Calculations on monoclinic nickel tungstate (ε$_{biax}$ = +3% in the (100) plane) with HISS (remark: not the ground state) yield a largest local magnetic moment (spin contribution) of 1.792 μB, an E(ε) − E(0) of 17.77 meV/atom and an average in-plane stress (tensile positive) of 8.868 GPa. When NiWO4 (P2/c) is measured, the ordered moment is 2.25 μB (for Ni, by neutron diffraction, on a single crystal).
With PBEsol, we obtain for CsRbBi2S4 in C2 (remark: doubtful) a hole eff. mass (directional harmonic avg.) of 3.019 m₀.
With PBEsol, we obtain for niobium monoxide in Pm-3m (at p = 10 GPa) a calculated electronic band gap of 0.00 eV. In the lab, NbO (NaCl type, Pm-3m) at ambient pressure shows a band gap of 0 eV (a metal, no gap).
Calculations on orthorhombic copper germanium selenide with PET-MAD-S 1.6 (machine-learned potential) (remark: without LO-TO splitting) yield a highest Γ-point phonon frequency of 263 cm-1.
Calculations on Cs5CuSb2 in R-3m with PBEsol yield a volume of 42.3 Å3/atom.
Calculations on CuAuNi$_2$ in C2/m with r2SCAN yield a magnetic moment per atom of 0.31 Bohr magnetons per atom.
With rVV10, we obtain for CoC$_2$N$_2$S$_2$ in C2/m (at p = 2 GPa) (remark: doubtful; without LO-TO splitting) a highest Γ-point phonon frequency of 2120 cm-1.
With HSE12, we obtain for Zr4CuGaC2 in P-6m2 a calculated electronic band gap of 0.00 eV.